DFT results

Measurements on SiC (R3m) find a volume of 10.37 Å³/atom (24-layer polytype, diffraction). We ran WC on 24R-SiC and found that its volume is 10.5 Å³/atom.
Measurements on MgAg (Pm-3m) find a volume of 16.85 Å³/atom (diffraction). When B2 MgAg [Pm-3m] is calculated with DFT-PBEsol, the volume is 17.7 Å³/atom.
We ran DFT-PBEsol on a two-dimensional crystal of CrOBr (under an in-plane biaxial strain of +1.5%) and found that its mean electron mass is 0.86 m_e.
When Sr2RuFeO6 [P4/mmm] is calculated with DFT-PBEsol, the density of states within about 0.2 eV of the Fermi level is 0.453 states/eV per atom, the spin polarisation near the Fermi level is 22.27 % and the largest spin moment on one atom is 3.100 μB.
When La3Pb [Pm-3m] is calculated with r2SCAN+D3(BJ), the density of states within about 0.2 eV of the Fermi level is 1.385 states/eV per atom.
We ran DFT (LDA) on Ru3Co2Ni [P-3m1] and found that its theoretical band gap is 0.00 eV.
We ran DFT (LDA) on beta-Zr2N2S (uniaxially strained by -3% along [1-100]) and found that its mean electron mass is 0.42 m_e.
We ran DFT-PBEsol on B20 FeSi and found that its volume is 10.8 Å³/atom.